DFT results

[r²SCAN] AlB2-type yttrium diboride: αa (300 K) = 6.4 ppm/K, b-axis CTE at 300 K = 6.4 ppm/K, lattice thermal expansion coefficient (1/c)(dc/dT) at 300 K = 7.3 ppm/K [expt.: linear thermal expansion coefficient 9.4 10⁻⁶/K (in the basal plane, 300 to 900 K), linear thermal expansion coefficient 8.5 10⁻⁶/K (AlB2 type, along c, 293 to 873 K)]